First-principles data

* lanthanum tantalate (LaTaO4) (Cmc2_1), -1.5% biaxial strain parallel to (100): HSE average volume per atom 13.4 A^3/atom [experiment: unstrained LaTaO4 (Cmc21): volume = 13.72 Å³/atom (diffraction)]
* IrCoSc8 (P-1): vdW-DF3-opt1 mean density of states in a window of roughly ±0.4 eV centred on EF 1.144 states/eV per atom, mixing enthalpy with respect to I4/m Sc4Co and I4/m Sc4Ir -0.178 meV atom⁻¹
* GaAgGeSe4 (I-4), using the AgGaSiSe4 cell parameters: r²SCAN lowest optical-branch frequency at the BZ center (negative for an imaginary mode) 48.75 cm-1, one-third of the trace of the high-frequency dielectric tensor 7.650, mean long-wavelength refractive index 2.766
* MnFe2Hf3Sb6 (P-31m): LAK (remark: doubtful: it includes the strain energy of another functional's geometry) mixing enthalpy with respect to P-3m1 MnHfSb2 and P-3m1 FeHfSb2 144.3 meV atom⁻¹
* MgLiRbSe2 (I-4m2): GGA-PBEsol (remark: without LO-TO splitting) highest-frequency Γ mode without LO–TO splitting 370 cm-1
* LaFBrI (R3m): rVV10 (remark: without LO-TO splitting) highest-frequency Γ mode without LO–TO splitting 282 cm-1
* PdKCsICl3 (Pm): HISS isotropic aggregate VS 1.314 km s⁻¹, Debye temperature ΘD from the average sound velocity 131.5 K
* AlYSc2O6 (R-3): PET-OMAD-S (machine-learned potential) bulk modulus B 153 GPa
* MgCa2O3 (P-3m1): r²SCAN cell length a 3.257 Å, c-axis lattice parameter 8.000 Å, density ρ 3.444 g/cm3, nearest-neighbor distance averaged over all atoms 2.284 Å, average distance d_avg from Mg to the 6 nearest atoms 2.215 Å
* BiPb2K4Sb3 (Cm): PET-MAD-S 1.6 (machine-learned potential) Voigt–Reuss–Hill shear modulus 6.25 GPa, polycrystalline Young's modulus (Hill) 16.11 GPa, highest zone-center phonon frequency of the computed cell 143.8 cm-1, mixing enthalpy with respect to Ibam K2PbSb2 and Ibam K2PbBi2 0.857 meV atom⁻¹, νH 0.288, longitudinal sound speed in the polycrystalline material 2.184 km s⁻¹
* NbLuMg2O6 (R3): r²SCAN+rVV10 average volume per atom 11.3 A^3/atom
* CsCl3 (R-3m): GGA-PBEsol elastic stiffness constant C11 10.30 GPa, elastic stiffness constant C12 8.34 GPa, elastic stiffness constant C13 6.50 GPa, elastic stiffness constant C33 9.85 GPa, elastic stiffness constant C44 -0.49 GPa
* PbLaO (P4/nmm): HSE (remark: doubtful) mean density of states in a window of roughly ±0.4 eV centred on EF 0.240 states/eV per atom
* In5As4Sb (R3m), -1.5% [11-20] uniaxial strain: PET-MAD-S 1.6 (machine-learned potential) E_strained − E_unstrained 1.334 meV atom⁻¹, uniaxial stress (+ tensile, − compressive) -0.948 GPa
* Ca6Si2SO (C2/m): MACE-MPA-0 (machine-learned potential) Debye temperature ΘD from the average sound velocity 357.2 K
* MgCd2S3 (Immm): DFT-LDA calculated minimum vertical band gap 0.495 eV
* Mo3Ta2W (Cmm2): r²SCAN average volume per atom 16.4 A^3/atom
* CdMgGe2As4 (I-4), +1% [100] uniaxial strain: PBE0 calculated band gap Eg 1.62 eV
* Ag4ScY (C2/m), +1% biaxial strain parallel to (010): DFT-LDA mean density of states in a window of roughly ±0.2 eV centred on EF 0.404 states/eV per atom, E_strained − E_unstrained 1.390 meV atom⁻¹, average in-plane stress (tensile positive) 1.160 GPa
* MgTi2Ta (Cmmm), on the lattice of MgSc2Ta: GGA-PBEsol calculated band gap Eg 0.00 eV
* indium bismuthide (InBi) (P4/nmm): optB88-vdW mean density of states in a window of roughly ±0.2 eV centred on EF 0.295 states/eV per atom, ⟨vF⟩ 5.769 10⁵ m/s
* CdMg4Te5 (I-4m2): TPSS average volume per atom 34.7 A^3/atom
* V2Mn (I4/mmm), -1.5% biaxial strain in the (110) plane, other dimensions held: HSE calculated band gap Eg 0.00 eV
* PbSi4C (Imm2), -2.4% [010] uniaxial strain: mBEEF mean density of states in a window of roughly ±0.2 eV centred on EF 0.235 states/eV per atom, E_strained − E_unstrained 5.317 meV atom⁻¹, uniaxial stress (+ tensile, − compressive) -3.787 GPa
* Na2CdZnF6 (Fm-3m): GGA-PBEsol average electron effective mass 0.46 m0
* CaRhNiSi2 (I-4m2): HSE mean density of states in a window of roughly ±0.2 eV centred on EF 0.429 states/eV per atom
* zincblende cadmium telluride (F-43m), uniaxially strained by +1.6% along [110], zero transverse strain: MACE-MPA-0 (machine-learned potential) (remark: without LO-TO splitting) highest-frequency Γ mode without LO–TO splitting 121 cm-1 [experiment: unstrained CdTe (F-43m): highest zone-centre phonon = 141 cm⁻¹ (Raman scattering)]
* Sr2Au3Si (Pmm2): HSE mean density of states in a window of roughly ±0.2 eV centred on EF 0.331 states/eV per atom
* InRb2CsBr2Cl2 (P2/m): r²SCAN one-third of the trace of the high-frequency dielectric tensor 2.777, mean long-wavelength refractive index 1.667
* AlNbZrC (P6_3mc): GGA-PBEsol heat of formation -0.66 eV per atom
* manganese thiogallate (MnGa2S4) (P-3m1): rVV10 (remark: not the ground state) density ρ 3.601 g/cm3, nearest-neighbor distance averaged over all atoms 2.323 Å, cell length a 3.740 Å, c-axis lattice parameter 12.28 Å, mean bond length between the Mn site and its 6 nearest neighbours 2.544 Å [experiment: MnGa2S4 (α, C2/c): density = 3.6 g/cm³ (X-ray density)]
* Ti3Te (Pm-3m): GGA-PBEsol mean density of states in a window of roughly ±0.2 eV centred on EF 1.317 states/eV per atom, unscreened plasma energy averaged over polarisation directions 4.315 eV, ρ0λ averaged over transport directions 8.644 10⁻¹⁶ Ω m²